## tetragonal Ti2Ag (space group I4/mmm, #139)
r2SCAN meta-GGA results
cell volume per atom: 17 Å³ per atom

## NbRh3 (space group Pm-3m)
rev-vdW-DF2 results
cell volume per atom: 15 Å³ per atom
experiment: volume = 14.43 Å³/atom (diffraction)

## orthorhombic LiGaSe2
SCAN results
cell volume per atom: 23 Å³ per atom
experiment: volume = 22.98 Å³/atom (diffraction)

## rock salt MnS
PBE+U results
cell volume per atom: 18 Å³ per atom
experiment: volume = 17.82 Å³/atom (diffraction)

## LaIr3 (space group R-3m)
r²SCAN+rVV10 results
cell volume per atom: 18 Å³ per atom

## YbAl2 (space group Fd-3m)
optB86b-vdW results
cell volume per atom: 20 Å³ per atom

## C15 LuFe2
RPBE results
cell volume per atom: 16 Å³ per atom

## tetragonal CeCoIn5 (space group P4/mmm, #123)
DFT-LDA results
cell volume per atom: 21 Å³ per atom
experiment: volume = 22.80 Å³/atom (diffraction)

## tetragonal TmAu2 (space group I4/mmm, #139)
B3LYP results
cell volume per atom: 21 Å³ per atom
experiment: volume = 19.69 Å³/atom (diffraction)

## SrHfO3 (space group Pnma)
DFT (PBEsol) results
cell volume per atom: 14 Å³ per atom

## monoclinic K2CuIn3Se6 (space group C2/c, #15)
LAK results
cell volume per atom: 30 Å³ per atom
experiment: volume = 28.88 Å³/atom (293 K, diffraction)

## orthorhombic TbMnO3 (space group Pnma, #62)
vdW-DF2 results
cell volume per atom: 12 Å³ per atom
experiment: volume = 11.43 Å³/atom (diffraction)

## magnesite (MgCO3)
PET-OMATPES (a learned potential that was trained on r²SCAN), at its own relaxed structure and not DFT's results
cell volume per atom: 9 Å³ per atom
experiment: volume = 9.32 Å³/atom (diffraction)

## orthorhombic Cs2HgSn3S8 (space group P212121, #19)
r²SCAN+rVV10 results
cell volume per atom: 30 Å³ per atom
experiment: volume = 30.25 Å³/atom (293 K, diffraction)

## monoclinic Ba2V4Te3O18 (space group C2/c, #15)
DFT (PBEsol) results
cell volume per atom: 15 Å³ per atom
experiment: volume = 15.09 Å³/atom (293 K, diffraction)

## tetragonal BaCuSF (space group P4/nmm, #129)
r²SCAN+D3 results
cell volume per atom: 19 Å³ per atom